DFT results

With PBEsol, we obtain for HfSi3O8 (space group P2/m) a ΔE<sub>f</sub> of -2.90 eV per atom.
With PBE, we obtain for AgCuAl2 (space group Pmmm) (on the lattice of AgCuIn2) a calculated VBM–CBM gap of 0.00 eV.
Calculations on ZrSiC2 (space group R3m) (+2.4% biaxial strain in the (0001) plane) with PBEsol yield a lowest optical-branch frequency at the BZ center (negative for an imaginary mode) of 139.8 cm⁻¹.
With CHGNet 0.3.0 (machine-learned potential), we obtain for cubic VZr (space group Pm-3m) (remark: not the ground state) an average volume per atom of 18.4 Å^3/atom.
With MACE-MPA-0 (machine-learned potential), we obtain for orthorhombic CsPbIClBr (space group Pmmm) a G<sub>VRH</sub> of 7.76 GPa, a polycrystalline Young's modulus (Hill) of 20.53 GPa, a Hill-averaged Poisson ratio of 0.322, a longitudinal sound velocity v<sub>l</sub> (polycrystalline) of 2.613 km/s, an isotropic aggregate V<sub>S</sub> of 1.338 km/s and a Θ<sub>D</sub> (elastic) of 125.8 K.
With PBE, we obtain for SiGe (space group P3m1) (at 1 GPa) (remark: without LO-TO splitting) a highest-frequency Γ mode without LO–TO splitting of 481 cm⁻¹. In the lab, Si0.5Ge0.5 (diamond-type random alloy, Fd-3m) shows a highest zone-centre phonon of 490 cm⁻¹ (film, 300 K, Raman scattering).
With PBEsol, we obtain for tetragonal Cr<sub>2</sub>Tl (space group I4/mmm) (-3% biaxial strain in the (001) plane) (remark: without LO-TO splitting) a highest-frequency Γ mode without LO–TO splitting of 367 cm⁻¹.
With PBE, we obtain for defect chalcopyrite CdGa2Se4 (space group I-4) (+0.75% biaxial strain in the (110) plane) an electron band mass of 0.14 m0. Measurements on unstrained CdGa2Se4 (I-4) find an electron mass of 0.14 m_e (single crystal, 13 K, analysis of measured exciton spectra).
Calculations on rhombohedral ZnHgTe<sub>2</sub> (space group R3m) (-2% biaxial strain in the (0001) plane) with PBE yield a strain energy E<sub>s</sub> of 6.771 meV/atom and a mean in-plane normal stress in the tension-positive convention of -1.544 GPa.
With LDA, we obtain for monoclinic W<sub>4</sub>SSe<sub>7</sub> (space group Cm) (-1.5% uniaxial strain along [100]) a strain energy E<sub>s</sub> of 1.084 meV/atom and a σ<sub>uniaxial</sub> (tensile > 0) of -1.261 GPa.
With PBEsol, we obtain for 19H-SiC (space group P3m1) an average volume per atom of 10.4 Å^3/atom. In the lab, it shows a volume of 10.34 Å³/atom (diffraction).
Calculations on Zn2GeSiN4 (space group P21) (-3% uniaxial strain along [100]) with HSE06@PBE yield a calculated E<sub>g</sub>^dir of 3.915 eV.
Calculations on orthorhombic SnGeSi<sub>4</sub> (space group Imm2) (+0.5% biaxial strain in the (001) plane) with PBEsol yield a unit-cell parameter a of 4.012 Å, a lattice constant b of 4.018 Å, a c-axis lattice parameter of 16.91 Å, a ρ of 3.700 g cm⁻³, an avg. NN distance r<sub>NN</sub> of 2.426 Å and a minimum first-shell distance around Ge of 2.418 Å.
With PET-OMat-S (machine-learned potential), we obtain for ScBi2FeO6 (space group R3) a lowest optical-branch frequency at the BZ center (negative for an imaginary mode) of 81.72 cm⁻¹.
Calculations on monoclinic AsSb<sub>3</sub>STe<sub>2</sub>Se<sub>3</sub> (space group Cm) with PBE+D3(BJ) yield an average volume per atom of 27.1 Å^3/atom.
Calculations on ZrGeO4 (space group Pmn21) with HSE06@PBE yield a calculated E<sub>g</sub>^dir of 3.816 eV.
Calculations on Nb3CoNi4Si4 (space group Pm) with PBEsol yield an average volume per atom of 12.7 Å^3/atom.
Calculations on trigonal NbWSSe<sub>3</sub> (space group P3m1) (+0.5% biaxial strain in the (0001) plane) with r2SCAN+rVV10 yield a D(E) averaged from about 0.2 eV below to about 0.2 eV above E<sub>F</sub> of 0.432 states/eV per atom.
Calculations on orthorhombic GeH<sub>4</sub> (space group Cmcm) with PBEsol yield an average volume per atom of 7.9 Å^3/atom.
Calculations on orthorhombic Au<sub>3</sub>Bi (space group Pmmn) with PET-MAD-S 1.6 (machine-learned potential) (remark: doubtful: it relaxed to a cell whose proportions differ from the given one's by over 8%) yield a ΔE<sub>f</sub> of 0.04 eV per atom.
Calculations on orthorhombic Co<sub>3</sub>Ag (space group Pmmm) with PBEsol yield a unit-cell parameter a of 2.598 Å, a lattice constant b of 3.462 Å, a c-axis lattice parameter of 5.367 Å, a ρ of 9.796 g cm⁻³, an avg. NN distance r<sub>NN</sub> of 2.401 Å and a minimum first-shell distance around Ag of 2.598 Å.
With PBEsol, we obtain for rhombohedral AgNiSeTe (space group R3m) (at 12 GPa) (remark: doubtful: the average over energy may be far from the value at the Fermi level itself, and can even change the other way) a D(E) averaged from about 0.2 eV below to about 0.2 eV above E<sub>F</sub> of 0.517 states/eV per atom.
Calculations on PbSn (space group R-3m) (started as R3m) with PET-OMAD-S (machine-learned potential) (remark: doubtful: it relaxed to a cell whose proportions differ from the given one's by over 8%) yield a ΔE (vs. P4/mmm phase) of 0.80 meV/atom.
With r2SCAN, we obtain for monoclinic GeSiO<sub>4</sub> (space group P2<sub>1</sub>) (remark: doubtful: it includes the strain energy of another functional's geometry) a ΔE<sub>f</sub> of -2.37 eV per atom.